Formula	Symmetry	System	Method	Remark	Result	measured
Ca3 F8 Mg1	No. 71	using the MgCd₃F₈ cell parameters	PBEsol	without LO-TO splitting	highest zone-center phonon frequency 474 cm-1	-
Ag1 Sn1 Sr1	No. 194	-	optB86b-vdW	-	volume 27.1 Å³/atom	-
ordered Ga₀.₂₅Al₀.₇₅N	No. 166	+1.5% axial strain in the [1-100] direction	HSE06	-	theoretical band gap 4.37 eV	Ga0.25Al0.75N (alloy, P63mc): band gap 5.2 eV (film, doped, 295 K, photoluminescence)
Pd5Ge	C2/m	-	HSE06	-	volume 14.9 Å³/atom	-
Cu2 In1	No. 15	-	r²SCAN	-	formation energy 0.05 eV/atom	Cu2 In1 (η, P63/mmc): formation enthalpy -24 kJ/mol
Ga1 In1 O6 Zn3	No. 160	-	LDA	-	formation energy -1.92 eV/atom	-
Bi5 Ga2 O2 Sc1	No. 139	-	PBEsol	doubtful: the cell and its end members may not have kept one structure	energy of mixing from Sc3GaO and Bi3GaO in the Pm-3m structure -70.20 meV/atom	-
Mo2 Nb1	No. 67	-	r²SCAN	-	density of states within about 0.2 eV of the Fermi level 0.558 states/eV per atom; Drude plasma energy (mean over directions) 6.870 eV; resistivity times mean free path, ρλ (mean over directions) 8.407 10⁻¹⁶ Ω m²	-
Ag1 Co3 La2 Si4	No. 21	-	AM05	doubtful: it includes the strain energy of another functional's geometry	formation energy -0.64 eV/atom	-
Ir3 Mo1	No. 221	-	PBEsol+DMFT	-	largest lasting moment of a d shell in the paramagnet 0.205 μB; largest instantaneous moment of a d shell 1.776 μB; mass enhancement of the quasiparticles 1.095	-
Mo1 S3 Ta1 Te1	No. 156	-	HSE06+D3(BJ)	-	formation energy -0.89 eV/atom	-
Al1 Ga1 N4 Sc2	No. 82	+2.4% biaxial strain in (001), no Poisson relaxation	HSE06	-	theoretical band gap 3.94 eV	-
Ba3 Nb2 O9 Sr1	No. 164	-	SevenNet-0 (machine-learned potential)	-	lowest optical phonon at the zone centre (negative if imaginary) -81.86 cm⁻¹	-
Hf1 Mn1 O3	No. 148	-	r²SCAN	-	formation energy -3.00 eV/atom	-
In1 V2	No. 139	-	RPA@r2SCAN	-	formation energy -0.02 eV/atom	-
strontium peroxide	No. 71	+2% axial strain in the [100] direction	DD-r2SCANH	-	theoretical smallest direct gap 6.202 eV	-